vdW-DF3-opt2 gives MoSi2-type Au2Al a computed energy band gap of 0.0 eV. When Au2Al (phase not stated) is measured, the band gap is 0 eV (metallic, no gap).

LDA gives 3R-tungsten(IV) sulfide (R3m) a computed energy band gap of 1.0 eV. Experiment gives it an optical gap of 2.07 eV (3R).

GW (G₀W₀@HSE06) gives In2GaAlP4 (Cm) a computed energy band gap of 2.2 eV. Experimentally, Al0.25Ga0.25In0.5P (alloy, F-43m) has a band gap of 2.25 eV (disordered alloy, at direct-indirect crossover composition).

SCAN predicts that wurtzite cadmium(II) telluride (+0.5% axial strain in the [0001] direction) has a computed energy band gap of 1.0 eV. Measurements on CdTe (wurtzite, P63mc) find a band gap of 1.53 eV (nanostructure, micro-photoluminescence).

WC gives hexagonal delafossite YCuO2 (+3.6% [11-20]/[1-100] shear strain) a computed energy band gap of 2.6 eV. As measured, unstrained YCuO2 (phase not stated) has an optical gap of 3.5 eV.

PBEsol predicts that MgZn5S4Se2 (P3m1) (under biaxial strain of +2% in the (0001) plane, other dimensions fixed) has a computed energy band gap of 1.5 eV.

HISS predicts that D022 vanadium trialuminide (I4/mmm) has a computed energy band gap of 0.0 eV.

HSE06 predicts that TaIr2In (Fm-3m) has a computed energy band gap of 0.0 eV.